DFT results

Formula  Symmetry  Case  Theory  Remark  Result  observed
Ga6AlInP8  Pm  -  PBE+D3(BJ)  -  effective mass of electrons 0.12 m₀  -
Sn3ZrS8  R-3m, #166  -0.8% uniaxial strain along [0001]  r2SCAN+D3(BJ)-ATM  -  volume per atom 23.2 A^3/atom  -
Zr3Hf  P6_3/mmc, #194  +0.8% biaxial strain in the (0001) plane  BLYP  -  density of states N(E) averaged over approximately E_F ± 0.2 eV 0.941 states/eV per atom  -
Ga5InN6  Cm, #8  -  r²SCAN  -  cell parameter a 16.94 Å; b-axis length 3.241 Å; c-axis lattice parameter 5.280 Å; density 6.273 g/cm^3; average nearest-neighbor distance ⟨d_NN⟩ 1.959 Å; angle between the a and c axes of the conventional cell 90.09 degrees  -
NiVSi  F-43m, #216  +3% biaxial strain in the (111) plane  GGA-PBE  -  net magnetic moment μ 0.31 μB per atom  -
Pb2MoO5  C2/m  -  LAK  -  effective mass of electrons 1.04 m₀  -
SnZnCdGeO6  R3, #146  +3.6% shear strain between [0001] and [1-100]  GGA-PBEsol  -  total energy per atom referenced to zero strain 1.224 meV/atom; shear stress component 0.940 GPa  -
Hg3Se2Te  Imm2, #44  -  GGA-PBEsol  -  ΔE_f -0.18 eV/atom  -
delta-HfN  -  -  LAK  -  B_0 279 GPa  bulk modulus 306 GPa (rock salt, from single-crystal elastic constants)
Ir2Cu3Al3  P-6m2  -  GGA-PBE  -  ΔE_f -0.32 eV/atom  -
GeSi2  C2/m, #12  +1.2% uniaxial strain along [100]  GGA-PBEsol  -  cell parameter a 13.08 Å; b-axis length 3.902 Å; c-axis lattice parameter 5.505 Å; density 3.371 g/cm^3; average nearest-neighbor distance ⟨d_NN⟩ 2.375 Å; shortest Si–neighbor distance in the first coordination shell 2.355 Å  -
Cr2Se3  R-3, #148  +2.25% uniaxial strain along [0001]  DFT-LDA  -  net magnetic moment μ 0.00 μB per atom  -
Li2O  Fm-3m  -  GGA-PBE  -  Poisson's ratio (Voigt–Reuss–Hill average) 0.172; polycrystalline P-wave velocity 9.126 km s⁻¹; polycrystalline transverse sound velocity 5.746 km s⁻¹; θ_D^el 922.2 K  -
GaAuSe2  R3m, #160  -  MACE-MPA-0 (machine-learned potential)  -  volume per atom 27.4 A^3/atom  -
rock-salt ScN  Fm-3m, #225  +2% biaxial strain in the (001) plane  GGA-PBEsol  -  wavenumber of the lowest-lying optical phonon at the Brillouin zone centre (negative if imaginary) 241.7 1/cm  -
VMn2Hf  Fm-3m  -  BLYP  doubtful  ΔE_f -0.16 eV/atom  -
K4HI3  P4/mmm, #123  -  SevenNet-0 (machine-learned potential)  -  volume per atom 43.7 A^3/atom  -
nickeline (NiAs)  P63/mmc  at 10 GPa  GGA-PBE  -  wavenumber of the lowest-lying optical phonon at the Brillouin zone centre (negative if imaginary) 137.2 1/cm  -
NaPSeTe  P3m1  -  PBE+D3  -  computed direct gap E_g,dir 0.246 eV  -
zinc-blende CdS  -  -  GGA-PBEsol  -  directionally averaged hole effective mass (harmonic mean) 0.271 m₀  CdS (P63mc): hole mass 0.8 m_e (density-of-states)
PbGeSSe  Pmn2_1, #31  +3% shear strain between [001] and [100]  PET-OMAD-S (machine-learned potential)  -  total energy per atom referenced to zero strain 3.493 meV/atom; shear stress component 1.552 GPa  -
hexagonal GaN  -  -1.5% uniaxial strain along [0001]  GGA-PBEsol  -  total (electronic + ionic) dielectric constant 10.3  unstrained GaN (hexagonal, P63mc): static permittivity 9 (298 K)
Si2GeO6  C222, #21  -  SevenNet-l3i5 (machine-learned potential)  -  volume per atom 14.9 A^3/atom  -
Ge3Si3N8  P-6  +3.6% biaxial strain in the (0001) plane, other dimensions held  GGA-PBE  -  average nearest-neighbor distance ⟨d_NN⟩ 1.814 Å; shortest N–neighbor distance in the first coordination shell 1.789 Å; largest N–ligand distance in the first coordination shell 1.930 Å  -
Zn2MgS3  P3m1, #156  +1% biaxial strain in the (0001) plane  PET-OMAD-S+D3(BJ) (machine-learned potential)  -  total energy per atom referenced to zero strain 1.649 meV/atom; average in-plane stress (σ_xx + σ_yy)/2 (tensile > 0) 1.322 GPa  -
NiCo3RuSi10  Cm, #8  +2% uniaxial strain along [010]  r²SCAN  -  volume per atom 13.1 A^3/atom  -
PtEuLi4  Pmma, #51  -  PBE+U  -  largest local magnetic moment (spin contribution) 6.780 μB  -
MnLi6Cl8  Fm-3m, #225  -  PET-OMat-S (machine-learned potential)  -  ΔE_f -1.83 eV/atom  -
Pb2Pd  I4/mcm, #140  -  r²SCAN  -  volume per atom 23.7 A^3/atom  volume 22.95 Å³/atom (diffraction)
YAgCs2Cl6  Fm-3m, #225  +2% biaxial strain in the (001) plane  DFT-LDA  -  volume per atom 28.7 A^3/atom  -
O3-NaRhO2  R-3m  -1.5% biaxial strain in the (0001) plane  GGA-PBEsol  without LO-TO splitting  highest phonon wavenumber at q = 0 (without LO–TO splitting) 528 1/cm  -
NbTaCs2S6  Fm-3m, #225  -  PET-MAD-S 1.6+D3(BJ) (machine-learned potential)  -  Hill shear modulus 52.80 GPa; E_Hill 130.8 GPa; elastic modulus C11 170.5 GPa; elastic modulus C12 39.83 GPa; elastic modulus C44 45.77 GPa  -